Simulation summary

1. In4AlAsSb4 in Imm2: HSE06 hybrid DFT volume 32 Å³/atom
2. alpha-Zn3V2O8: LAK (remark: doubtful: it includes the strain energy of another functional's geometry) energy of formation -2.3 eV/atom
3. La2YIn3Te6 in C2/m: DFT (PBEsol) lowest optical phonon at the zone centre (negative if imaginary) 40.80 cm⁻¹
4. Ba2Ga3Sn5 in C222, Sb substituting for Sn (site 1 of 4), 1 in 15: r2SCAN meta-GGA density of states within about 0.4 eV of the Fermi level 0.379 states/eV per atom
5. Ag3As2O8 in P-1, neutral silver vacancy (5-fold site), simulation box of 26 atoms: DFT-LDA density of states within about 0.4 eV of the Fermi level 0.312 states/eV per atom
6. InGa5S6 in P3m1, Pb substituting for In, 1 in 4: MS-B86bl (remark: doubtful: it includes the strain energy of another functional's geometry) substitution energy 1.8 eV
7. Pt2Al3 intermetallic in P-3m1, gallium at the platinum position, on 1 of 18 sublattice sites: HISS density of states within about 0.4 eV of the Fermi level 0.114 states/eV per atom
8. Cu3Au-type TaIr3: r2SCAN meta-GGA lattice constant a 3.898 Å; vs experiment: a = 3.889 Å (diffraction)